Computed values

Compound  Symmetry  System  Functional  Remark  Result  expt.
orthorhombic tin monoxide  Pmn2₁, no. 31  -  LDA  -  volume 17.3 Å3/atom  SnO (P4/nmm): volume 17.48 Å³/atom (diffraction)
rhombohedral P₂PbSi  R3m, no. 160  -  rev-vdW-DF2  -  lattice parameter a 3.765 angstrom; unit-cell parameter c 25.74 angstrom; crystallographic density D_x 4.685 g/cm³; average nearest-neighbor distance ⟨d_NN⟩ 2.358 angstrom; shortest Si–neighbor distance in the first coordination shell 2.210 angstrom; largest Si–ligand distance in the first coordination shell 2.367 angstrom  -
LaFeO3  Imma  at 3 GPa  PBEsol  doubtful  density of electronic states g(E) within roughly 0.2 eV on either side of the Fermi level 0.555 states/eV per atom  -
orthorhombic AsIn₈N₇  Fmm2, no. 42  -  GFN1-xTB (tight binding)  -  θ_D from elastic constants 260.4 K  -
Hg2PCl  P3m1  -  PBE  doubtful  average electron speed at the Fermi level 3.775 10⁵ m/s  -
monoclinic S₃SeSnV  P2₁/m, no. 11  uniaxial strain ε = -0.75% along [001]  PBE+D3(BJ)  -  density of electronic states g(E) within roughly 0.4 eV on either side of the Fermi level 0.567 states/eV per atom; near-E_F spin polarization 46.52 %; largest atomic spin magnetic moment 0.836 μB; energy relative to the unstrained structure 0.079 meV per atom; stress along the uniaxial loading direction (positive for tension) -0.220 GPa  -
Ba2LaFe3O9  P-3m1  +2% uniaxial strain along [11-20]  LDA  -  lattice parameter a 5.431 angstrom; unit-cell parameter c 6.584 angstrom; crystallographic density D_x 7.072 g/cm³; average nearest-neighbor distance ⟨d_NN⟩ 2.069 angstrom; shortest La–neighbor distance in the first coordination shell 2.613 angstrom; largest La–ligand distance in the first coordination shell 2.767 angstrom  -
tetragonal gadolinium oxytelluride  I4/mmm, no. 139  -  PBEsol  -  largest atomic spin magnetic moment 6.772 μB  -
monoclinic CrTaTe₄  P2/m, no. 10  collinear AFM, moments changing sign from one (001) plane to the next  rev-vdW-DF2  -  crystallographic density D_x 7.748 g/cm³; average nearest-neighbor distance ⟨d_NN⟩ 2.724 angstrom  -
orthorhombic Al₂O₅Zr  Cmcm, no. 63  -  r2SCAN  -  lattice parameter a 3.632 angstrom; b lattice parameter 9.538 angstrom; unit-cell parameter c 10.29 angstrom; crystallographic density D_x 4.196 g/cm³; average nearest-neighbor distance ⟨d_NN⟩ 1.883 angstrom; shortest Zr–neighbor distance in the first coordination shell 2.000 angstrom  -
monoclinic MgO₂Sn  Pm, no. 6  external pressure of 2.5 GPa  PBE+D3(BJ)  -  electron effective mass m* 0.54 m₀  -
TaN  P-62m  -  RPBE  -  density of electronic states g(E) within roughly 0.2 eV on either side of the Fermi level 0.093 states/eV per atom  -
tetragonal AlInN₃Y  I4mm, no. 107  external pressure of 5 GPa  PBEsol  -  volume 11.7 Å3/atom  -
monoclinic Ge₂O₈SiSn  Pm, no. 6  biaxially strained by +1% in the (001) plane  PBEsol  -  largest Ge–ligand distance in the first coordination shell 1.928 angstrom; out-of-plane strain normal to (001) -1.141 %  -
monoclinic GeN₂OSi  Cc, no. 9  uniaxial strain ε = +2% along [100]  HSE06@PBE  -  theoretical energy band gap 4.99 eV  -
orthorhombic Co₃RhRu₄  Pmm2, no. 25  biaxially strained by -1% in the (001) plane  PBEsol  -  lattice parameter a 2.609 angstrom; b lattice parameter 4.073 angstrom; unit-cell parameter c 9.091 angstrom; crystallographic density D_x 11.76 g/cm³; average nearest-neighbor distance ⟨d_NN⟩ 2.527 angstrom; shortest Co–neighbor distance in the first coordination shell 2.506 angstrom  -